zinc molybdate (P21/c), -1.5% biaxial strain in the (001) plane
functional: r²SCAN+D3(BJ)
mean high-frequency relative permittivity: 2.330
long-wavelength refractive index n∞ averaged over polarisation directions: 1.526

BeHgS2 (Cm), -0.75% biaxial strain in the (001) plane
functional: HSE06
calculated smallest direct gap: 2.076 eV

BiNbO4 (Cmc21)
functional: HSE06
cell volume per atom: 14 Å³/atom
experiment: BiNbO4 (P-1): volume = 13.55 Å³/atom (diffraction)

LiTiRhGe (F-43m)
functional: LMBJ
remark: doubtful
hole effective mass (harmonic mean over directions): 0.972 m_e

In3AlP3Sb (R3m), +2.25% shear strain between [0001] and [11-20]
functional: r2SCAN
avg. NN distance rNN: 2.552 Å
shortest bond length from Sb to its first coordination sphere: 2.650 Å
d_max from Sb to its first coordination shell: 2.723 Å

CaMgScIn (F-43m)
functional: LDA
cell volume per atom: 23 Å³/atom

SrMg5As4 (P-3m1), on the lattice of SrMg5P4
functional: B3PW91
calculated smallest direct gap: 2.737 eV

YZnPO (R-3m), +4.5% shear strain between [1-100] and [11-20]
functional: HSE06
remark: without LO-TO splitting
highest optical phonon frequency at Γ: 477 cm-1

HfNi2Cu (I4/mmm)
functional: MACE-MPA-0 (machine-learned potential)
minimum optical phonon frequency ω_min at the Γ point (imaginary modes negative): 122.2 cm-1

NbV2Mo3 (C2/m)
functional: PET-OMAD-S (machine-learned potential)
remark: without LO-TO splitting
highest optical phonon frequency at Γ: 270 cm-1

alpha-zirconium
functional: PBEsol
e-ph resistivity at 300 K (I ∥ ab): 54.09 micro-ohm cm
phonon contribution to the c-axis resistivity at 300 K: 43.84 micro-ohm cm
λe-ph: 0.737
electronic mean free path at T = 300 K: 3.043 nm
experiment: resistivity = 42.4 μΩ cm (295 K), resistivity = 42.4 μΩ cm (hexagonal, 293 K), electron–phonon coupling constant = 0.41 (hcp, by McMillan's formula, Coulomb pseudopotential taken as 0.13)

Ga5NAs4 (R3m)
functional: BEEF-vdW
cell volume per atom: 22 Å³/atom

ordered CsSnCl2.5I0.5 (Amm2), -2% biaxial strain in the (001) plane
functional: MACE-MPA-0 (machine-learned potential)
cell volume per atom: 38 Å³/atom

Ba2Al (I4/mmm)
functional: PET-MAD-S 1.6 (machine-learned potential)
remark: without LO-TO splitting
highest optical phonon frequency at Γ: 166 cm-1

CdHgZn2Se4 (Cm), -2% uniaxial strain along [100]
functional: r2SCAN
cell volume per atom: 26 Å³/atom

Hf6CO2 (P-31m)
functional: MACE-MPA-0 (machine-learned potential)
minimum optical phonon frequency ω_min at the Γ point (imaginary modes negative): 69.85 cm-1

Pb2Ti3O8 (C2/m), +0.5% biaxial strain in the (010) plane
functional: LDA
strain energy per atom: 0.349 meV atom⁻¹
half-trace of the in-plane stress tensor (compression negative): 0.846 GPa

Ge4Si3C (Pm)
functional: PBEsol
cell volume per atom: 19 Å³/atom

LiZrCu4 (F-43m)
functional: PET-MAD-S 1.6 (machine-learned potential)
minimum optical phonon frequency ω_min at the Γ point (imaginary modes negative): 120.2 cm-1

SnPtGe (F-43m)
functional: AM05
cell volume per atom: 20 Å³/atom

Cs2BeO2 (I4/mmm)
functional: r2SCAN
calculated energy gap: 3.4 eV

LaYAuPd (F-43m), on the lattice of LaYIrPd
functional: PBEsol
mean density of states in a window of roughly ±0.2 eV centred on EF: 0.792 states/eV per atom
average band velocity magnitude at EF: 4.545 10⁵ m/s
Drude plasma energy ħω_p averaged over directions: 5.303 eV
ρ0λ averaged over transport directions: 9.313 10⁻¹⁶ Ω m²

MoSi3C4 (Cm)
functional: PBEsol+DMFT
calculated energy gap: 0.0 eV

RbBrF2 (P63/mmc)
functional: HISS
CBM effective mass: 0.89 m_e

Pb6SSe5 (C2/m), -0.5% biaxial strain in the (100) plane
functional: HSE06
minimum optical phonon frequency ω_min at the Γ point (imaginary modes negative): 10.13 cm-1

Zr2CO (R3m)
functional: PBEsol
remark: without LO-TO splitting
highest optical phonon frequency at Γ: 655 cm-1

Si2CN4 (Aea2), -0.5% biaxial strain in the (001) plane
functional: GFN1-xTB (tight binding)
strain energy per atom: 0.715 meV atom⁻¹
half-trace of the in-plane stress tensor (compression negative): -1.607 GPa

RuIrAu2 (I-4m2)
functional: HSE06
elastic stiffness constant C13: 205.3 GPa
elastic stiffness constant C33: 342.7 GPa
elastic stiffness constant C44: 58.27 GPa
Hill-averaged Poisson ratio: 0.382
longitudinal sound speed in the polycrystalline material: 4.233 km s⁻¹
transverse elastic wave velocity in the polycrystal: 1.850 km s⁻¹

ordered AgGaSe0.5S0.5Te (C2), +1% biaxial strain in the (001) plane
functional: HSE06
cell volume per atom: 27 Å³/atom

BClBrI (P21/m)
functional: LDA
ΔHf: -0.7 eV per atom

TiSnPt2S7Te (Cm)
functional: HSE06
calculated energy gap: 0.9 eV

ordered FrAuSe0.75S0.25 (Imm2), at 3 GPa
functional: DD-RSH-CAM+SOC
calculated energy gap: 3.0 eV